Crystal & Symmetry & System & Functional & Remark & Result & experimental value \\
\hline
orthorhombic PdNiGeSi & No. 31 & -1% biaxial strain in the (100) plane & PET-OMat-S (machine-learned potential) & - & V/N 14.4 Å^3/atom & - \\
monoclinic NbTa$_2$Si$_6$ (niobium tantalum silicide) & No. 12 & - & PET-MAD-S 1.6 (machine-learned potential) & - & E$_{form}$ -0.40 eV atom⁻¹ & - \\
cubic Ga$_4$N (gallium nitride) & No. 221 & - & PBE & - & D$_{calc}$ 5.821 g cm⁻³; mean nearest-neighbor separation 2.367 Å; unit-cell edge length a 4.372 Å; mean first-shell distance at the Ga site 2.789 Å & - \\
trigonal WReS$_3$Se & No. 156 & - & PBE+D3(BJ) & - & total magnetic moment per atom 0.04 μB per atom & - \\
GeSi3C4 & P3m1 & on the lattice of PbSi3C4 & GW (G0W0 from PBE) & - & calculated VBM–CBM gap 2.66 eV & - \\
trigonal In$_2$MoO$_6$ (indium molybdenum oxide) & No. 162 & - & HSE06@PBE & - & calculated VBM–CBM gap 3.69 eV & - \\
orthorhombic YSc$_2$In$_3$N$_6$ (yttrium scandium indium nitride) & No. 44 & - & LDA & doubtful: it includes the strain energy of another functional's geometry & ΔE relative to the P4mm ordered structure (40% unlike pairs) -0.636 meV atom⁻¹ & - \\
trigonal Cs$_3$YV$_2$O$_8$ (cesium yttrium vanadium oxide) & No. 164 & - & PBE+U & - & maximum atom-resolved spin moment 0.000 Bohr magnetons & - \\
cubic spinel ZnIn$_2$O$_4$ & - & +1% biaxial strain in the (001) plane & PBE & - & V/N 13.4 Å^3/atom & - \\
monoclinic YSc$_2$N$_3$ (yttrium scandium nitride) & No. 12 & +1.5% uniaxial strain along [010] & LDA & - & density of electronic states g(E) within roughly 0.4 eV on either side of the Fermi level 0.045 states/eV per atom; strain-induced change in total energy 2.870 meV atom⁻¹; tension-positive uniaxial stress 5.264 GPa & - \\
tetragonal LiLaMo$_2$O$_8$ (lithium lanthanum molybdenum oxide) & No. 82 & at 4 GPa & PBEsol & - & dilatation ΔV/V -5.090 % & - \\
TaNbN2 & Pmm2 & - & TPSS & - & density of electronic states g(E) within roughly 0.4 eV on either side of the Fermi level 0.079 states/eV per atom & - \\
monoclinic Mg$_2$MnSe$_3$ (magnesium manganese selenide) & No. 12 & - & PET-OMat-S (machine-learned potential) & - & V/N 20.7 Å^3/atom & - \\
tetragonal TaZrN$_2$ (tantalum zirconium nitride) & No. 123 & - & PBE & doubtful & Fermi-surface average of v$_F$ 9.156 10⁵ m/s & - \\
cubic CdIn$_2$ intermetallic & No. 225 & - & PBEsol & - & density of electronic states g(E) within roughly 0.2 eV on either side of the Fermi level 0.396 states/eV per atom & - \\
monoclinic Mo$_4$SeS$_7$ & No. 8 & +0.75% biaxial strain in the (001) plane & GFN1-xTB (tight binding) & doubtful: it relaxed to a cell whose proportions differ from the given one's by over 8% & harmonic average of the effective mass of holes over crystal directions 1.247 mₑ; strain-induced change in total energy 0.610 meV atom⁻¹; avg. in-plane stress (+ = tension) 0.693 GPa & - \\
Li3AgCl3Br & I4mm & +2% uniaxial strain along [110], other dimensions held & PBE & - & wavenumber of the lowest-lying optical phonon at the Brillouin zone centre (negative if imaginary) 42.95 cm^-1; average high-frequency dielectric constant 3.328 & - \\
orthorhombic SrSnO$_3$ (strontium tin oxide) & No. 74 & -1.5% biaxial strain in the (001) plane & PBEsol & - & distance from Sr to its farthest first-shell neighbor 2.576 Å; (001) out-of-plane strain 1.042 % & - \\
monoclinic Ta$_4$Co$_7$Cu intermetallic & No. 12 & - & EAM (force field) & - & bulk modulus K 187 GPa & - \\
CsPbFBr2 & P4/mmm & -1.5% uniaxial strain along [110] & rev-vdW-DF2 & - & V/N 35.7 Å^3/atom & - \\
Zn2As2O7 & C2/m & +1.2% biaxial strain in the (010) plane & PBE & - & V/N 12.6 Å^3/atom & unstrained Zn2As2O7 (C2/c): volume 12.13 Å³/atom (240 K, diffraction) \\
rutile-type SiO$_2$ & - & - & r2SCAN & doubtful: it includes the strain energy of another functional's geometry & relative energy E$_{rel}$ (reference: Cc structure) 131.1 meV atom⁻¹ & - \\
GeSi3 & Cmcm & - & GFN1-xTB (tight binding) & - & bulk modulus K 81 GPa & - \\
rhombohedral In$_2$NAs & No. 160 & -3% biaxial strain in the (0001) plane & LDA & - & V/N 20.3 Å^3/atom & - \\
HgZnTe2 & R3m & - & PET-MAD-S 1.6 (machine-learned potential) & without LO-TO splitting & highest optical phonon frequency at Γ 173 cm^-1 & - \\
trigonal SnGeS$_4$ & No. 164 & +1.12% shear strain between [11-20] and [0001] & rev-vdW-DF2 & - & mean nearest-neighbor separation 2.513 Å; shortest S–neighbor distance in the first coordination shell 2.468 Å; distance from S to its farthest first-shell neighbor 2.563 Å & - \\
trigonal MgHgZn$_2$S$_4$ (magnesium mercury zinc sulfide) & No. 156 & - & HSE06@PBE & - & calculated VBM–CBM gap 1.89 eV & - \\
trigonal ScGe$_2$SbSe$_5$ & No. 156 & - & vdW-DF & - & electron band mass 0.41 mₑ & - \\
Tl3BiSe3 & R3m & - & SevenNet-l3i5 (machine-learned potential) & - & VRH shear modulus G 3.37 GPa; polycrystalline Young's modulus (Hill) 9.16 GPa; elastic modulus C$_{11}$ 17.58 GPa; elastic modulus C$_{12}$ 8.03 GPa; elastic modulus C$_{13}$ 8.51 GPa; elastic modulus C$_{33}$ 12.40 GPa & - \\
orthorhombic Pb$_2$SSe & No. 74 & - & PET-MAD-S 1.6 (machine-learned potential) & - & transverse acoustic velocity v$_T$ in polycrystalline form 1.785 km/s; elastic-constant Debye temperature T$_D$ 194.9 K & - \\
orthorhombic Li$_2$Eu$_2$Sn intermetallic & No. 43 & - & PBE+U & - & unit-cell edge length a 10.47 Å; b lattice parameter 17.00 Å; lattice constant c 6.447 Å & - \\
PtTe$_2$ (platinum telluride) & - & nanosheet, +2.25% uniaxial strain along a shortest lattice vector, other dimensions held & PBE & - & mean nearest-neighbor separation 2.717 Å; vertical distance between the top and bottom atoms 2.750 Å; shortest Te–neighbor distance in the first coordination shell 2.717 Å; distance from Te to its farthest first-shell neighbor 2.732 Å & - \\